Computed values

Ga7InTe3Se5 (P3m1), ε_biax = +3% in the (0001) plane
functional: rev-vdW-DF2
volume: 28.7 Å³/atom

NbZnAgO4 (I-4), ε_biax = -1.5% in the (001) plane
functional: DFT-PBEsol
volume: 15.9 Å³/atom

AgLa2As2O (C2/m), -0.8% [001] uniaxial strain
functional: DFT-r2SCAN
volume: 22.4 Å³/atom

TiO3 (Cmcm)
functional: DFT (LDA)
volume: 9.8 Å³/atom

In3AlAs2Sb2 (P-4m2), +2.4% uniaxial strain along [100]
functional: DFT-r2SCAN
volume: 30.3 Å³/atom

Sn2Co4LuLa3 (Amm2)
functional: DFT-r2SCAN
remark: doubtful: it relaxed to a cell whose proportions differ from the given one's by over 8%
volume: 22.3 Å³/atom

YNiAu4 (F-43m)
functional: WC
volume: 18.4 Å³/atom

InGaMgO4 (R3m)
functional: DFT-PBEsol
volume: 11.7 Å³/atom

Ga4InP2As3 (Imm2)
functional: DFT-HSE06
volume: 22.8 Å³/atom

Ti2VSi3C6 (P3m1)
functional: WC
volume: 11.4 Å³/atom

Sc5Sb4S (Immm), -2.4% [010] uniaxial strain
functional: DFT-PBEsol
volume: 22.6 Å³/atom

Ce2CuRuSi2 (P-4m2)
functional: SevenNet-l3i5 (machine-learned potential)
volume: 19.3 Å³/atom

A15 molybdenum
functional: EAM (force field)
volume: 16.4 Å³/atom
lab value: Mo (Im-3m): volume 15.59 Å³/atom (diffraction)

V3Se (I-42m), +1.5% uniaxial strain along [001]
functional: PET-MAD-S 1.6 (machine-learned potential)
volume: 13.6 Å³/atom

Bi2Zn2Ba (I4/mmm), +0.5% [110] uniaxial strain
functional: DFT-r2SCAN
volume: 28.4 Å³/atom

SnPtU (P-62m)
functional: PET-OMat-S (machine-learned potential)
volume: 22.2 Å³/atom
lab value: SnPtU (F-43m): volume 24.14 Å³/atom (diffraction)

CoFeAs (P4/nmm)
functional: DFT-PBEsol
volume: 12.0 Å³/atom

C18H16N4O2 (P-1), P = 6 GPa
functional: rVV10
volume: 7.3 Å³/atom
lab value: C18H16N4O2 (P-1) at ambient pressure: volume 9.82 Å³/atom (293 K, diffraction)

B2AsSb (R3m)
functional: DFT-PBEsol
volume: 15.7 Å³/atom

NbTe (niobium monotelluride) (P63/mmc)
functional: DFT-r2SCAN
volume: 23.6 Å³/atom

PbSi4C (P3m1)
functional: rev-vdW-DF2
volume: 18.7 Å³/atom

Sn4Pt (P3121)
functional: PET-OMat-S (machine-learned potential)
volume: 25.2 Å³/atom
lab value: Sn4Pt (Ccce): volume 23.39 Å³/atom (diffraction)

SnSe (tin(II) selenide) (P21/m), -2% [100] uniaxial strain
functional: r2SCAN+rVV10
volume: 26.6 Å³/atom
lab value: unstrained SnSe (Fm-3m): volume 27.27 Å³/atom (diffraction)

GaNi2Fe (P4/mmm), P = 5 GPa
functional: DFT-PBEsol
volume: 11.0 Å³/atom

GaMo (R-3m)
functional: DFT-PBEsol
volume: 15.1 Å³/atom

C28H12F4N4O2S2 (P-1), P = 4 GPa
functional: PET-OMat-S+D3(BJ) (machine-learned potential)
volume: 9.4 Å³/atom
lab value: C28H12F4N4O2S2 (P-1) at ambient pressure: volume 11.58 Å³/atom (298 K, diffraction)

Al4CuCo3 (P2/m)
functional: DFT-PBEsol
volume: 11.9 Å³/atom

TiCu2BaS4 (I222), P = 4.5 GPa
functional: DFT-PBEsol
volume: 19.7 Å³/atom

B2 AlIr (Pm-3m), +1% [110] uniaxial strain
functional: DFT-PBEsol
volume: 13.4 Å³/atom

AlAgYLa (P4mm)
functional: DFT-PBEsol
volume: 24.5 Å³/atom

PtHfGe (Pnma), ε_biax = +0.5% in the (010) plane
functional: HSE12s
volume: 16.8 Å³/atom

Pd4NiAgSn2 (P4/nmm)
functional: DFT-r2SCAN
volume: 15.9 Å³/atom